Calculated properties

| compound | symmetry | system | theory | remark | result | experimental value |
|---|---|---|---|---|---|---|
| Re3B | No. 63 | uniaxial strain ε = -1% along [100] | BLYP | - | mean density of states in a window of roughly ±0.2 eV centred on EF 0.538 states/eV per atom | - |
| In6P4SbAs | No. 5 | under +3.6% shear between [100] and [010] | GFN1-xTB (tight binding) | - | strain energy per atom 2.599 meV/atom; shearing stress 0.855 GPa | - |
| half-Heusler TiCoSb | F-43m | - | LDA+U+SOC | - | CBM effective mass 1.70 m_e | - |
| Sr2ZrTiO6 | No. 25 | - | DFT-PBE | - | lowest zone-center optical phonon frequency (negative if imaginary) -164.7 cm^-1; mean high-frequency relative permittivity 4.939; n∞ (orientational average) 2.222 | - |
| FeSbSe4 | P-6m2 | - | rev-vdW-DF2 | - | theoretical energy gap 0.00 eV | - |
| PbHgS2 | No. 166 | - | hybrid DFT (HSE06) | - | theoretical direct gap Eg,dir 1.437 eV | - |
| La2YAlO6 | No. 148 | - | SevenNet-l3i5 (machine-learned potential) | - | bulk modulus 142 GPa | - |
| Y2ZrO5 | No. 62 | - | MACE-MPA-0 (machine-learned potential) | - | polycrystalline shear modulus in the Voigt-Reuss-Hill approximation 54.32 GPa; E_VRH 140.8 GPa; isotropic Poisson ratio (VRH) 0.296; polycrystalline longitudinal sound velocity 6.192 km s⁻¹; transverse elastic wave velocity in the polycrystal 3.333 km s⁻¹; θD from the mean sound velocity 451.0 K | - |
| Heusler Co2MnSi | - | at the lattice parameters of Co2MnGa | DFT-PBE | - | net magnetization 1.25 μB/atom | unstrained Co2MnSi (Heusler L2_1, Fm-3m): saturation moment per atom 1.25 μB (low temperature magnetometry) |
| fcc Cu | - | - | DFT-PBE | - | mean density of states in a window of roughly ±0.2 eV centred on EF 0.305 states/eV per atom; average Fermi velocity 10.89 10⁵ m/s; polycrystalline shear modulus in the Voigt-Reuss-Hill approximation 50.24 GPa; E_VRH 134.4 GPa; single-crystal elastic constant C11 172.9 GPa; single-crystal elastic constant C12 120.7 GPa | shear modulus 48.3 GPa (293 K, isotropic aggregate), Young's modulus 124 GPa (wire), C11 168 GPa (single crystal, 300 K), C12 123 GPa (fcc, single crystal, 298 K) |
| CdHgS2 | No. 160 | - | PET-OMat-S (machine-learned potential) | without LO-TO splitting | highest optical phonon frequency at Γ 275 cm^-1 | - |
| HfZrTiGeO8 | No. 82 | uniaxial strain ε = -1.5% along [001] | DFT-PBEsol | - | average volume per atom 10.4 Å³ per atom | - |
| BeZnSeTe | No. 156 | - | DFT-PBEsol | - | average volume per atom 22.3 Å³ per atom | - |
| CuAl | No. 187 | uniaxial strain ε = -0.75% along [0001] | DFT-PBE | without LO-TO splitting | highest optical phonon frequency at Γ 307 cm^-1 | - |
| NaLiNb2O6 | No. 146 | - | GLLB-SC | - | theoretical direct gap Eg,dir 5.576 eV | - |
| WN | No. 139 | - | PBE+D3(BJ) | - | mean density of states in a window of roughly ±0.2 eV centred on EF 0.404 states/eV per atom; average Fermi velocity 3.734 10⁵ m/s | - |
| fcc Zr | - | - | MEAM (force field) | - | average volume per atom 23.3 Å³ per atom | Zr (Im-3m): volume 23.72 Å³/atom (diffraction) |
| CuAl7 | No. 12 | - | DFT (LDA) | - | mean density of states in a window of roughly ±0.2 eV centred on EF 0.373 states/eV per atom | - |
| Sn2PbSi5 | No. 8 | - | DFT-PBE | - | calculated density 4.618 g cm⁻³; average nearest-neighbor distance 2.509 Å; a 8.309 Å; b lattice parameter 8.424 Å; c-axis lattice parameter 6.011 Å; β (conventional cell) 90.18 ° | - |
| Nb3AsP2 | No. 8 | (001) biaxial strain, ε = +0.75% | DFT-PBE | - | a 12.11 Å; b lattice parameter 3.424 Å; c-axis lattice parameter 10.06 Å; calculated density 6.898 g cm⁻³; average nearest-neighbor distance 2.556 Å; distance from phosphorus to the closest atom in its first coordination shell 2.522 Å | - |
| MgCdZn2Te4 | No. 8 | - | HSE06@PBE | - | theoretical direct gap Eg,dir 2.047 eV | - |
| calcite-type NaNO3 | - | at p = 6 GPa | PET-OMat-S (machine-learned potential) | without LO-TO splitting | highest optical phonon frequency at Γ 1416 cm^-1 | NaNO3 (R-3c): highest zone-centre phonon 1384 cm⁻¹ (powder, film, micro-Raman) |
| wolframite-type NiWO4 | - | (001) biaxial strain, ε = -0.75% | DFT (r2SCAN) | doubtful | orientationally averaged effective hole mass (harmonic average) 1.673 m_e | - |
| cubic perovskite SrCoO3 | - | (001) biaxial strain, ε = -1.6% | optB88-vdW | - | net magnetization 0.51 μB/atom | unstrained SrCoO3 (cubic perovskite, Pm-3m): saturation moment per atom 0.5 μB |
| Al | No. 167 | - | PW91 | - | average volume per atom 17.2 Å³ per atom | Al (Fm-3m): volume 16.41 Å³/atom (diffraction) |
| CoAl3 | No. 123 | - | PET-OMat-S (machine-learned potential) | - | lowest zone-center optical phonon frequency (negative if imaginary) 72.84 cm^-1 | - |
| CuO | P42/mmc | - | PW91 | - | mean density of states in a window of roughly ±0.2 eV centred on EF 0.563 states/eV per atom; average Fermi velocity 2.915 10⁵ m/s | - |
| NiSe | P42/mmc | - | DFT (LDA) | - | average volume per atom 17.7 Å³ per atom | NiSe (P63/mmc): volume 15.51 Å³/atom (diffraction) |
| MgTaNbO6 | P-421m | +3% biaxial strain in the (100) plane | DFT-PBEsol | - | c-axis lattice parameter 9.440 Å; calculated density 6.230 g cm⁻³; average nearest-neighbor distance 2.005 Å; distance from magnesium to the closest atom in its first coordination shell 2.088 Å; largest Mg–ligand distance in the first coordination shell 2.166 Å; out-of-plane strain ε⊥ for the (100) orientation -3.290 % | - |
| NaLiO | No. 194 | - | DFT-PBE | - | calculated density 2.324 g cm⁻³; average nearest-neighbor distance 2.141 Å; a 3.335 Å; c-axis lattice parameter 6.814 Å; minimum distance from Li to any other atom 1.925 Å | - |
| Au2AsPO8 | No. 5 | - | SevenNet-l3i5 (machine-learned potential) | without LO-TO splitting | highest optical phonon frequency at Γ 952 cm^-1 | - |
| Pt2NiCu3 | No. 164 | - | MACE-MPA-0 (machine-learned potential) | - | bulk modulus 178 GPa | - |